Computed values

At the PBE level, TaNb2PO10 (Pm) (remark: doubtful) shows a hole mass (harmonic mean over directions) of 7.226 m_e.

At the rev-vdW-DF2 level, trigonal Ge2Ga2O5 (No. 164) (pressure: 1.5 GPa) shows a hole mass (harmonic mean over directions) of 1.014 m_e.

At the LDA level, orthorhombic nitinol (No. 51) (pressure: 9 GPa) shows a density of states within about 0.4 eV of the Fermi level of 1.021 states/eV per atom.

At the PBE level, monoclinic GeSi2N4 (No. 11) (applied [010]–[100] shear of +1.5%) shows a mean electron effective mass of 0.42 electron masses.

At the PBE level, orthorhombic lead cadmium tin telluride Pb3CdSn2Te6 (No. 38) ((100) plane strained biaxially by -3%, remaining dimensions unchanged) shows a theoretical band gap of 0.00 eV.

At the PBEsol level, rhombohedral In4Al3P3As4 (No. 160) shows a lattice constant a of 4.117 Å, a lattice constant c of 70.62 Å, a density of 4.483 g/cm³, a mean distance to the nearest neighbour of 2.468 Å, a shortest distance from As to its first shell of neighbours of 2.495 Å and a longest distance from As to its first shell of neighbours of 2.635 Å.

According to PBE, cubic cadmium selenide (No. 225) (remark: doubtful) has a density of states within about 0.2 eV of the Fermi level of 0.174 states/eV per atom.

According to PBE, nitratine (NaNO3) (R-3c) has a volume of 13.1 Å³ per atom. Experimentally, it has a volume of 12.69 Å³/atom (diffraction).

At the LDA level, hexagonal zirconium nickel telluride Zr6NiTe2 (No. 189) shows a volume of 20.2 Å³ per atom.

At the r²SCAN level, Li2TaNbO6 (P4/mmm) (remark: doubtful) shows a hole mass (harmonic mean over directions) of 1.674 m_e.

According to PBEsol, cubic Mg4GeBr4 (No. 215) has a formation energy of -0.81 eV per atom.

According to vdW-DF-C09, MgZnSn2O6 (R3) (remark: doubtful: it includes the strain energy of another functional's geometry) has a formation energy of -1.95 eV per atom.

At the GFN1-xTB (tight binding) level, SiGe7 (Amm2) (+2% uniaxial strain along [010], other dimensions held) (remark: without LO-TO splitting) shows a highest zone-center phonon frequency of 302 cm⁻¹.

At the PBE level, monoclinic Cd2Pb3Se2Te3 (No. 8) shows a mean electron effective mass of 0.56 electron masses.

At the PBE level, tetragonal Lu-Co-Sn compound LuCo4Sn2 (No. 136) shows a formation energy of -0.07 eV per atom.

At the PBE level, trigonal gallium aluminum nitride GaAl7N8 (No. 156) shows a lattice constant a of 3.139 Å, a lattice constant c of 20.19 Å, a density of 3.571 g/cm³ and a mean distance to the nearest neighbour of 1.909 Å.